Computed values

formula; space group; case; method; remark; result; measured
trigonal FeNi₂O₃; P-3m1; +0.8% biaxial strain in the (10-10) plane; vdW-DF-C09; not the ground state; "density of states within about 0.2 eV of the Fermi level 1.020 states/eV per atom; spin polarisation near the Fermi level -36.53 %; largest spin moment on one atom 3.534 μB; energy relative to the unstrained cell 0.481 meV/atom; mean in-plane stress, positive in tension 1.239 GPa"; -
tetragonal CrReS₆; P4/m; -; PBE; -; density of states within about 0.2 eV of the Fermi level 0.453 states/eV per atom; -
cubic CoFe₇; Im-3m; -; LDA; -; "density of states within about 0.2 eV of the Fermi level 0.993 states/eV per atom; spin polarisation near the Fermi level 23.21 %; largest spin moment on one atom 2.150 μB"; -
trigonal Au₂CuInSn; P3m1; -; revPBE; -; density of states within about 0.2 eV of the Fermi level 0.315 states/eV per atom; -
tetragonal ordered CdTe₀.₅S₀.₅; P4/mmm; -; PBE; -; "density of states within about 0.2 eV of the Fermi level 0.221 states/eV per atom; mean Fermi velocity 5.042 10⁵ m/s"; -
monoclinic Ge₂Si₂TaZr₃; Pm; -; vdW-DF-cx; -; density of states within about 0.2 eV of the Fermi level 0.426 states/eV per atom; -
hexagonal AgRu; P-6m2; on the lattice of CoAg; LDA; -; "density of states within about 0.2 eV of the Fermi level 1.331 states/eV per atom; mean Fermi velocity 3.495 10⁵ m/s; largest spin moment on one atom 0.000 μB"; -
hexagonal MoS₄Zr; P-6m2; -; PBE+D3(BJ); doubtful; density of states within about 0.2 eV of the Fermi level 0.170 states/eV per atom; -
hexagonal GaTi₂; P6₃/mmc; at 7.5 GPa; PBEsol; -; density of states within about 0.2 eV of the Fermi level 1.087 states/eV per atom; -
Hf2TiVN4; P4mm; at 8 GPa; SCAN; -; density of states within about 0.2 eV of the Fermi level 0.468 states/eV per atom; -
Bi2Te3-type In2Te3; R-3m; -; PBE+D3(BJ); -; density of states within about 0.2 eV of the Fermi level 0.269 states/eV per atom; -
rhombohedral AsCdNSn; R3m; -; LAK; -; "density of states within about 0.2 eV of the Fermi level 0.402 states/eV per atom; mean Fermi velocity 4.176 10⁵ m/s"; -
tetragonal LaNaO₆Ta₂; P4/mmm; -; PBE; -; density of states within about 0.2 eV of the Fermi level 0.272 states/eV per atom; -
tetragonal AlGePt₆; P4/mmm; at 1.5 GPa; PBEsol; -; density of states within about 0.2 eV of the Fermi level 0.463 states/eV per atom; -
tetragonal Ni₂Si₂Y; I4/mmm; -; MS2; -; density of states within about 0.2 eV of the Fermi level 0.608 states/eV per atom; -
CaSrRu2O6; Imm2; -; PBE; -; "density of states within about 0.2 eV of the Fermi level 0.431 states/eV per atom; spin polarisation near the Fermi level -56.28 %; largest spin moment on one atom 1.375 μB"; -
tetragonal CuIn₂Te₄; I-4; -; PBE; -; density of states within about 0.2 eV of the Fermi level 0.524 states/eV per atom; -
tetragonal BNi₂; I4/mcm; -1% biaxial strain in the (100) plane; PBE; -; "density of states within about 0.2 eV of the Fermi level 0.631 states/eV per atom; energy relative to the unstrained cell 2.091 meV/atom"; -
half-Heusler GeInLi; -; -; revPBE; doubtful; density of states within about 0.2 eV of the Fermi level 0.025 states/eV per atom; -
C15 ZrMo2; Fd-3m; -0.8% uniaxial strain along [110]; PBEsol; -; "density of states within about 0.2 eV of the Fermi level 0.543 states/eV per atom; energy relative to the unstrained cell 0.684 meV/atom; uniaxial stress, positive in tension -1.440 GPa"; -
hexagonal PtSn; P6₃/mmc; on the lattice of AuSn; r2SCAN; -; "density of states within about 0.2 eV of the Fermi level 0.416 states/eV per atom; mean Fermi velocity 9.112 10⁵ m/s"; -
tetragonal AgAuIn₂Pt₄; P4/mmm; -; PBEsol; -; density of states within about 0.2 eV of the Fermi level 0.186 states/eV per atom; -
GeScInSe4; I-4m2; -3% uniaxial strain along [001], other dimensions held; optB88-vdW; -; density of states within about 0.2 eV of the Fermi level 0.194 states/eV per atom; -
purple plague (Al₂Au); Fm-3m; at 8 GPa; PBEsol; -; "density of states within about 0.2 eV of the Fermi level 0.292 states/eV per atom; mean Fermi velocity 10.97 10⁵ m/s; melting point 1123 K"; Al2Au (Fm-3m) at ambient pressure: melting point 1333 K